Mg2Zn3O5 (Imm2), -4.5% uniaxial strain along [100] by MACE-MPA-0 (machine-learned potential) → atomic volume 12.1 Å³/atom
TiSi (Cmmm), +1% biaxial strain in the (010) plane by DFT (r2SCAN) → lowest optical-branch frequency at the BZ center (negative for an imaginary mode) 154.7 cm^-1
WS2, sheet, -1% biaxial strain in its plane by CHGNet 0.3.0 (machine-learned potential) → E_strained − E_unstrained 1.769 meV/atom, avg. in-plane σ_2D (tension > 0) -0.900 N/m
EuWC2 (Pnma) by PBE+U → magnetic moment per atom 1.74 μ_B/atom
CdCu2O3 (P3m1), -1.6% biaxial strain in the (0001) plane by DFT (PBEsol) → a 3.217 angstrom, unit-cell parameter c 16.57 angstrom, density 6.431 g/cm³, nearest-neighbor distance averaged over all atoms 1.982 angstrom, shortest O–X distance (X in the first shell) 1.899 angstrom, longest O–neighbour distance in the first coordination sphere 2.187 angstrom
HfZrN2O (Cm) by DFT (PBEsol) → theoretical bandgap 1.75 eV
Ga5AlP3As3 (Pm), +3.6% biaxial strain in the (010) plane, other dimensions held by DFT (PBE) → E_strained − E_unstrained 27.56 meV/atom, average in-plane stress (σ_xx + σ_yy)/2 (tensile > 0) 5.248 GPa
rock-salt indium monoarsenide by DFT (PBEsol) → electronic density of states near the Fermi level (within about 0.2 eV) 0.606 states/eV per atom, average v_F 8.295 10⁵ m/s
Ge2ZrSnO6 (P4/mmm) by DFT (PBE) → elastic stiffness coefficient c33 287.3 GPa, elastic stiffness coefficient c44 51.45 GPa
YBa2NbO6 (P4/mmm) by DFT (r2SCAN) → atomic volume 15.3 Å³/atom [observed: YBa2NbO6 (Fm-3m): volume 14.99 Å³/atom (diffraction)]
TiMoSi4 (Amm2), +3% biaxial strain in the (001) plane, other dimensions held by DFT (PBE) → electronic density of states near the Fermi level (within about 0.2 eV) 0.712 states/eV per atom, E_strained − E_unstrained 27.82 meV/atom, average in-plane stress (σ_xx + σ_yy)/2 (tensile > 0) 9.627 GPa
Ga (Cmce), +1.6% uniaxial strain along [010] by MACE-MPA-0 (machine-learned potential) → atomic volume 20.3 Å³/atom [observed: unstrained Ga (Cmce): volume 19.47 Å³/atom (diffraction)]
Cs3TlCl6 (Fm-3m) by PBE+D3(BJ) → theoretical bandgap 2.53 eV
ScBP2 (P3m1) by MACE-MPA-0 (machine-learned potential) (remark: doubtful: it relaxed to a cell whose proportions differ from the given one's by over 8%; without LO-TO splitting) → highest Γ-point phonon frequency 551 cm^-1
Al2AsSb (P3m1) by DFT-LDA → hole effective mass m_h* harmonically averaged over directions 0.244 m0, arithmetic mean of the Voigt and Reuss shear moduli 32.78 GPa, E_VRH 83.92 GPa, elastic stiffness coefficient c11 111.1 GPa, elastic stiffness coefficient c12 43.11 GPa
BST 50/50 (R3m) by DFT (PBE) → atomic volume 12.8 Å³/atom
pyrochlore bismuth tin oxide by DFT (PBE) → hole effective mass m_h* harmonically averaged over directions 3.522 m0
InB5As6 (Amm2), at 1.5 GPa by DFT-LDA → electronic density of states near the Fermi level (within about 0.4 eV) 0.105 states/eV per atom
Zr2CN (P4/mmm) by PET-OMAD-S (machine-learned potential) (remark: without LO-TO splitting) → highest Γ-point phonon frequency 547 cm^-1
WSeTe (P63mc), +1.5% biaxial strain in the (0001) plane by PET-OMat-S+D3(BJ) (machine-learned potential) → E_strained − E_unstrained 5.775 meV/atom, average in-plane stress (σ_xx + σ_yy)/2 (tensile > 0) 2.610 GPa
WTiSe2Te2 (P-6m2) by rev-vdW-DF2 → density 7.615 g/cm³, nearest-neighbor distance averaged over all atoms 2.663 angstrom, a 3.448 angstrom, unit-cell parameter c 13.66 angstrom, avg. NN distance at the Ti site (6 neighbors) 2.749 angstrom
Sr2LaNbO6 (Pmm2) by MACE-MPA-0 (machine-learned potential) → lowest optical-branch frequency at the BZ center (negative for an imaginary mode) -86.23 cm^-1
LaSi2TaO8 (I-4m2), at 5 GPa by DFT (PBEsol) → a 6.799 angstrom, unit-cell parameter c 5.948 angstrom, density 6.088 g/cm³, nearest-neighbor distance averaged over all atoms 1.731 angstrom, shortest Ta–X distance (X in the first shell) 2.114 angstrom, longest Ta–neighbour distance in the first coordination sphere 2.146 angstrom
AlBNP (P-6m2), +0.75% biaxial strain in the (0001) plane by PET-OMat-S+D3(BJ) (machine-learned potential) → atomic volume 14.5 Å³/atom
InGaSe2, nanosheet, +1.6% uniaxial strain along a shortest lattice vector by DFT (PBEsol) (remark: doubtful) → ionization potential (IP) 5.86 eV
In2BAlAs4 (P3m1) by PET-OMat-S (machine-learned potential) → ΔE_f 0.01 eV/atom
Rb2PbO3 (Cmcm) by HSE06@PBE → theoretical bandgap 2.79 eV
RuCo2PdSi8 (P4/mmm), at 4 GPa by DFT (PBE) → atomic volume 13.8 Å³/atom
CaF2-type platinum dialuminide by DFT (r2SCAN) (remark: without LO-TO splitting) → highest Γ-point phonon frequency 298 cm^-1
CdSn2ZnO4 (P4mm) by rev-vdW-DF2 → a 4.007 angstrom, unit-cell parameter c 8.513 angstrom, density 5.822 g/cm³, nearest-neighbor distance averaged over all atoms 2.174 angstrom
hexagonal zinc monoselenide, +1.2% biaxial strain in the (10-10) plane by PET-OMAD-S (machine-learned potential) → atomic volume 22.7 Å³/atom [observed: unstrained ZnSe (P63mc): volume 22.39 Å³/atom (diffraction)]
Hf2TiWSi8 (C222) by DFT (PBEsol) → electronic density of states near the Fermi level (within about 0.4 eV) 0.305 states/eV per atom